[MACE-MPA-0 (machine-learned potential)] hexagonal AlSi3Sr2 [P-6m2]: G_Hill = 29.54 GPa, polycrystalline Young's modulus (Hill) = 74.88 GPa, C11 = 99.04 GPa, C12 = 51.53 GPa, C13 = 26.11 GPa, C33 = 84.42 GPa
[SevenNet-l3i5 (machine-learned potential)] AgAl [P213]: V/N = 16.9 Å³ per atom; vs lab value: AgAl (R-3m): volume = 17.18 Å³/atom (diffraction)